Computed values

Within hybrid DFT (HSE06), triclinic I6PbPt2 [P-1] is found to have a calculated least direct gap of 1.72 eV.
Within DFT (r2SCAN), tetragonal Al2Co4LuSc [P4/mmm] is found to have a volume of 13.9 Å³ per atom.
tetragonal Ge2HoRu2 [I4/mmm] was studied in DFT-PBE (remark: 4f moments left out), where its net moment equals 0.00 μB per atom.
monoclinic CaCoCs2O4 [P21/m] was studied in PBEsol, on the structure from r²SCAN+U, where its electronic permittivity in PBEsol equals 4.45.
Na2MnScO3F [R3m] was studied in r²SCAN+U, where its density equals 3.66 g/cm³ and its energy above competing phases equals 14 meV/atom.
wurtzite InSb was studied in hybrid DFT (HSE06), where its calculated band gap equals 0.37 eV. In the lab, InSb (zincblende, F-43m) shows a band gap of 0.17 eV (300 K).
cubic Ga5Ir4Nb4 [P-43m] was studied in DFT (r2SCAN), where its volume equals 17.2 Å³ per atom.
Within DFT (r2SCAN), Li2CuF4 [C2/c] is found to have a largest atomic moment of 0.77 μB, a magnetisation of 0.00 T and a lead of parallel spins over the best other order of -1 meV per magnetic atom.
Within DFT (r2SCAN), LiP [P21/c] is found to have a volume of 15.7 Å³ per atom. As measured, LiP (P21/c) has a volume of 15.58 Å³/atom (diffraction).
Within hybrid DFT (HSE06), orthorhombic GeHg2O4 [Fddd] is found to have a calculated least direct gap of 2.46 eV.
Within DFT (r2SCAN), tetragonal LaNa5O24P8 [P422] is found to have a density of 3.08 g/cm³, an energy above competing phases of 13 meV/atom and a cohesive energy of 5.26 eV/atom.
Within DFT (r2SCAN), tetragonal Ge2Ra [I41/amd] is found to have a density of 6.78 g/cm³, an energy above competing phases of 100 meV/atom, a cohesive energy of 3.52 eV/atom and a states at Fermi level of 0.35 per eV per atom.
Within r²SCAN+D4, triclinic F7ISi [P-1] is found to have a volume of 16.5 Å³ per atom.
tetragonal AgMgPd2 [I4/mmm] was studied in DFT (r2SCAN), where its volume equals 15.8 Å³ per atom.
orthorhombic Li2NiO4Pt [Imma] was studied in r²SCAN+U, where its volume equals 9.4 Å³ per atom.
monoclinic MoNbO4Rb [Pm] (without spin polarization) was studied in r²SCAN+rVV10, where its bulk modulus equals 116 GPa.
Na5Mg12Al12 [I-43m] was studied in DFT-PBEsol, where its net moment equals 0.00 μB per atom.
tetragonal GaH4Li [I-4] was studied in DFT (r2SCAN), where its bulk modulus equals 6 GPa.
Within r²SCAN+U, K2Mn2(SeO3)3 [R3m] is found to have a calculated least direct gap of 3.68 eV.
rhombohedral LiLuO6Ti2 [R3] was studied in DFT (r2SCAN), where its net moment equals 0.00 μB per atom.
Cs2HgZnF6 [P4/mmm] was studied in hybrid DFT (HSE06), where its calculated band gap equals 3.36 eV.
K2NiF4-type CdCl4Cs2 was studied in HSEsol, where its volume equals 32.7 Å³ per atom. In experiments on it, the volume is 33.36 Å³/atom (diffraction).
monoclinic BF5H3P [Cm] was studied in r²SCAN+D4, where its volume equals 10.7 Å³ per atom.
Within r²SCAN+rVV10, orthorhombic Cm3BO6 [Cmc21] is found to have a density of 10.69 g/cm³, an energy above competing phases of 67 meV/atom and a cohesive energy of 6.91 eV/atom.
monoclinic I6SrTh2 [C2/m] was studied in r²SCAN+rVV10, where its density equals 6.12 g/cm³, its energy above competing phases equals 39 meV/atom and its cohesive energy equals 3.98 eV/atom.
orthorhombic Co3P2Tc [Pmc21] was studied in r²SCAN+rVV10, where its net moment equals 0.47 μB per atom.
Within r²SCANh, orthorhombic BaO6Se2Zn [P212121] is found to have a calculated band gap of 5.24 eV. As measured, BaO6Se2Zn (phase not stated) has an optical gap of 3.8 eV (monoclinic).
Within hybrid DFT (HSE06), orthorhombic BiPtSb [Pca21] is found to have a calculated band gap of 0.00 eV.
monoclinic MnNaNiO4 [P21/m] was studied in r²SCAN+U (remark: the magnetic order is undecided), where its net moment equals 0.57 μB per atom.
Within r²SCAN+U, monoclinic Mn2O8V5 [C2] is found to have a calculated least direct gap of 0.81 eV.
glaserite-type Tl2MoO4 [P-3m1] was studied in hybrid DFT (HSE06), where its calculated least direct gap equals 4.25 eV.
La5Pt2Ge [I4/mcm] (no spin) was studied in DFT-PBE, where its energy of formation equals -0.83 eV per atom.